Simulation summary

Zn2NCl (space group Ima2) | r²SCAN | least direct gap in r2SCAN, from whose bands the model starts: 2.34 eV [observed: Zn2NCl (Pna21): band gap 3.21 eV]
NaLi3Hg2 (space group P6/mmm) | r²SCAN | density: 5.71 g/cm³ | energy above competing phases: 51 meV/atom | cohesive energy: 1.37 eV/atom | states at Fermi level: 0.35 per eV per atom